Simulation summary

Crystal; Space group; Case; lab value; Method; Remark; Result
MoReS₄; Pmmn; -; -; DFT (LDA); -; average volume per atom 17 Å³/atom
YVO4; I41/amd; -2% biaxial strain in the (100) plane; unstrained YVO4 (I41/amd): volume 13.28 Å³/atom (diffraction); DFT-PBEsol; -; average volume per atom 13 Å³/atom
Zr₄Te₅S; C2/m; -1.5% isotropic strain within the (010) plane; -; PET-OMAD-S (machine-learned potential); -; average volume per atom 25 Å³/atom
wurtzite zinc telluride; P6₃mc; uniaxially strained by +2% along [11-20], zero transverse strain; unstrained ZnTe (F-43m): electron mass 0.116 m_e (magneto-optical); DFT-PBEsol; -; electron effective mass m* 0.09 mₑ
Ti₇As; I4/mmm; -; -; GFN1-xTB (tight binding); -; average volume per atom 17 Å³/atom
Sr₂VInAl₂S₈; P-42m; -; -; DFT (r2SCAN); -; bulk modulus 37 GPa
In₃PAsSb; Pm; -1.2% uniaxial strain parallel to [100]; -; DFT (r2SCAN); doubtful; imaginary refractive index (589 nm) 1.034
AgPd5AlGa; I4mm; -; -; AM05; doubtful: it includes the strain energy of another functional's geometry; ΔE_f -0.5 eV per atom
perovskite lutetium nickelate; Pnma; shear strain of +6.75% between the [010] and [100] directions; -; HSE12; -; magnetic moment per atom 0.2 μB per atom
Hf₂Ge; I4/mcm; +0.8% isotropic strain within the (110) plane; -; DFT (r2SCAN); -; "E_strained − E_unstrained 2.178 meV/atom; avg. in-plane stress (+ = tension) 2.257 GPa"
Ba7Al3O2; Cmmm; -; -; DFT-PBEsol; -; calculated band gap 0.0 eV
dialuminum trisulfide; Imm2; -; Al2S3 (P61): band gap 4.1 eV; DFT-PBEsol; -; calculated smallest direct gap 1.827 eV
Ni₂AgSn₆; C2/m; +0.75% isotropic strain within the (001) plane; -; PET-MAD-S 1.6 (machine-learned potential); -; average volume per atom 22 Å³/atom
YTlB₂O₆; R-3; -; -; MACE-MPA-0+D3(BJ) (machine-learned potential); -; ΔE_f -2.5 eV per atom
C₁₂H₁₄N₄O₆Zn; P-1; at 0.5 GPa; C12H14N4O6Zn (P-1) at ambient pressure: volume 10.34 Å³/atom (273 K, diffraction); r2SCAN+D4; -; average volume per atom 9 Å³/atom
NaSrHgBi; F-43m; -4.5% biaxial (001) strain at constant perpendicular cell length; -; DFT-PBEsol; -; "E_strained − E_unstrained 31.34 meV/atom; avg. in-plane stress (+ = tension) -4.054 GPa"
W₂Ru₇Co; P3m1; shear strain of +4.5% between the [1-100] and [0001] directions; -; DFT-PBEsol; -; "density of states within about 0.2 eV of the Fermi energy 0.903 states/eV per atom; degree of spin polarisation around E_F -2.80 %; largest single-site spin moment (m_max) 0.511 Bohr magnetons; E_strained − E_unstrained 13.13 meV/atom; shear stress 6.797 GPa"
Ti₁₂CO₃N₂; Cmm2; at 5 GPa; -; hybrid DFT (HSE06); -; density of states within about 0.4 eV of the Fermi energy 0.360 states/eV per atom
Sn₄SO₇; R3; -; -; DFT (LDA); -; calculated band gap 0.2 eV
Cd₄MgSTe₄; R3m; -; -; hybrid DFT (HSE06); -; average volume per atom 33 Å³/atom
SmScP2; R-3m; -; -; DFT-PBEsol; -; average volume per atom 21 Å³/atom
Al₅PAs₂Sb₂; I-4m2; in the unit cell of Ga₅PAs₂Sb₂; -; PET-OMAD-S+D3(BJ) (machine-learned potential); -; bulk modulus 72 GPa
barium orthovanadate; R-3m; +0.5% uniaxial strain parallel to [1-100]; -; DFT-PBEsol; -; "E_onset (α = 10 μm⁻¹) 3.948 eV; 589 nm reflectivity 15.06 %; refractive index at 589 nm 2.268; imaginary refractive index (589 nm) 0.000; refractive index at 193 nm 2.493; imaginary refractive index (193 nm) 1.094"
MoGeO₂; P3m1; -; -; rev-vdW-DF2; -; ΔE_f -1.4 eV per atom